{"formula": "ZrSiC2", "sg": "P3m1", "case": "-1.5% biaxial strain in the (0001) plane", "xc": "DFT-LDA", "remark": "doubtful: the gap is so narrow that the bands may be crossed or inverted", "computed direct band gap [eV]": 0.094}
{"formula": "YOI", "sg": "R-3m", "case": "+2.4% biaxial strain in the (0001) plane, other dimensions held", "xc": "rev-vdW-DF2", "computed direct band gap [eV]": 2.464}
{"formula": "MgZn2O3", "sg": "P3m1", "case": "+1.2% uniaxial strain along [11-20]", "xc": "DSH", "computed direct band gap [eV]": 4.431, "lab value": "MgZn2O3 (alloy, P63mc): band gap 3.99 eV (film, optical transmission)"}
{"formula": "Cd4TaNbO9", "sg": "P3c1", "xc": "DD-r²SCANH", "computed direct band gap [eV]": 4.463}
{"formula": "InVO4", "sg": "I41/a", "case": "+3% shear strain between [100] and [001]", "xc": "r²SCAN", "computed direct band gap [eV]": 2.111}
{"formula": "SbGaO3", "sg": "Pnma", "xc": "r²SCAN", "computed direct band gap [eV]": 2.558}
{"formula": "MoS3", "sg": "Pnma", "case": "-1.2% biaxial strain in the (001) plane", "xc": "HSE", "computed direct band gap [eV]": 1.834}
{"formula": "In2Al3As4Bi", "sg": "I-4m2", "xc": "B1WC", "computed direct band gap [eV]": 0.942}
{"formula": "C6H4Br2O2S", "sg": "Pc", "xc": "DSH", "computed direct band gap [eV]": 5.999}
{"formula": "CaBAsO5", "sg": "P3121", "xc": "HSE", "computed direct band gap [eV]": 5.256}
{"formula": "Li2CuSbS4", "sg": "Pc", "case": "+2% biaxial strain in the (001) plane", "xc": "r²SCAN", "computed direct band gap [eV]": 1.159}
{"formula": "Si2CN4", "sg": "Aea2", "case": "+1% uniaxial strain along [010]", "xc": "DD-RSH-CAM", "computed direct band gap [eV]": 7.478}